* Ga-I, sheared by +5.4% between the [010] and [001] axes: DFT (PBEsol) ρ(300 K) 13 uOhm cm [experiment: unstrained Ga (Cmce): resistivity 13.6 μΩ cm (polycrystal, 273 K, handbook value)]
* CaLi2GeO4 [No. 121], (001) in-plane biaxial strain of +1.5%: DFT (PBEsol) calculated smallest direct gap 4.306 eV
* NiLiH2 [No. 123]: DFT (PBE) V/N 6 Å³/atom
* KTaO3 [Pm-3m], at 4 GPa: PET-OMAD-S (machine-learned potential) (remark: without LO-TO splitting) highest-frequency Γ mode without LO–TO splitting 554 cm⁻¹ [experiment: KTaO3 (cubic perovskite, Pm-3m) at ambient pressure: highest zone-centre phonon 838 cm⁻¹ (232 K, infrared reflectance)]